Computed values

formula; symmetry; system; theory; remark; result; expt.
Hf₂V; #164; -2% biaxial strain in the (0001) plane; r²SCAN; -; density of states within about 0.2 eV of the Fermi level 0.893 states/eV per atom; -
TiSiO₄; #216; -; r²SCAN; doubtful; hole mass (harmonic mean over directions) 1.661 m_e; -
PbSnO₂Se; #123; -; PBE; -; formation energy -0.81 eV/atom; -
Pb₂ZrNbO₆; #99; +2.4% biaxial strain in the (001) plane; PBE; doubtful: the average over energy may be far from the value at the Fermi level itself, and can even change the other way; density of states within about 0.2 eV of the Fermi level 0.323 states/eV per atom; -
MgW; #65; -3% biaxial strain in the (010) plane; PET-OMat-S (machine-learned potential); -; lowest optical phonon at the zone centre (negative if imaginary) 95.97 cm⁻¹; -
Be₄TeSe₇; #216; -; PBE; -; "density 4.044 g/cm³; mean distance to the nearest neighbour 2.272 Å; lattice constant a 10.56 Å; mean distance from the Se site to its first shell of neighbours 2.228 Å"; -
Nb₃Te₄; #176; -; PBEsol; -; volume 25.2 Å³/atom; volume 25.69 Å³/atom (diffraction)
TiCoNiSi6; P3m1; +2% uniaxial strain along [11-20]; PBE; -; mean transverse strain -0.627 %; -
B₄P₂AsSb; #25; +1% uniaxial strain along [001]; MACE-MPA-0 (machine-learned potential); -; volume 13.8 Å³/atom; -
AuAgHg₆; #166; -; r²SCAN; doubtful; density of states within about 0.2 eV of the Fermi level 0.301 states/eV per atom; -
In₆Ga₂Te₇S; #38; at 3 GPa; HSE06; doubtful: the step to a band edge, which was taken from another method's bands, may not hold here; computed band gap 0.00 eV; -
Eu3AlBi3; Cmce; -; PBE+U; -; largest spin moment on one atom 6.750 μB; -
Pd₃Bi₂AlI₂; #119; -; PBE+D3(BJ); -; volume 24.5 Å³/atom; -
FeNbSe₄; #187; -; rev-vdW-DF2; -; "density of states within about 0.2 eV of the Fermi level 0.722 states/eV per atom; spin polarisation near the Fermi level -15.41 %; largest spin moment on one atom 1.629 μB"; -
beta-Ga₂O₃; -; +1% uniaxial strain along [010]; GFN1-xTB (tight binding); -; "energy relative to the unstrained cell 0.527 meV/atom; uniaxial stress, positive in tension 1.507 GPa"; -
InBPSb; R3m; -; r²SCAN; -; bulk modulus 77 GPa; -
KNaCr₂Se₄; #12; spins alternating (001) planes; vdW-DF-cx; -; "largest spin moment on one atom 3.104 μB; energy relative to the ferromagnetic start 55.45 meV per Cr atom"; -
alpha-HScO2; Pnma; -; r²SCAN; -; volume 9.9 Å³/atom; -
Mo₂PtSe₂Te₄; #156; -; PBEsol; -; computed band gap 0.00 eV; -
CaO; -; at 9 GPa; GW (G₀W₀@PBE); -; computed band gap 5.92 eV; CaO (Fm-3m) at ambient pressure: band gap 6.9 eV (direct, from optical data)
Cd₂MnB₂O₆; #2; -; PBE+U; -; "lattice constant a 6.084 Å; lattice constant b 6.199 Å; lattice constant c 7.502 Å"; -
zinc blende BP; -; -; HSE06@PBE; -; computed band gap 1.96 eV; band gap 2.1 eV
ZrS2; P63mc; -; optB86b-vdW; -; hole mass (harmonic mean over directions) 0.863 m_e; -
Sn₃GeO₄; #8; -; rVV10; -; "lattice constant a 5.163 Å; lattice constant b 4.659 Å; lattice constant c 11.89 Å; density 5.726 g/cm³; mean distance to the nearest neighbour 2.101 Å; β of the conventional cell 91.57 °"; -